Calculated properties

## gamma-PbCsI₃
r²SCAN-L results
volume: 48.5 Å³ per atom
measured: volume = 44.39 Å³/atom (293 K, diffraction)